Calculated properties

Na2SO3 (space group P-3) was studied in HSE06, where its mean atomic volume equals 13 Å³ per atom. Experiment gives it a volume of 13.10 Å³/atom (diffraction). LiCuFeF6 (space group #102) was studied in r2SCAN+U, where its mean atomic volume equals 11 Å³ per atom. Ni4Sn7As6 (space group #148) was studied in r²SCAN, where its mean atomic volume equals 20 Å³ per atom. ZrFe4Ru (space group #216) was studied in r²SCAN, where its mean atomic volume equals 14 Å³ per atom.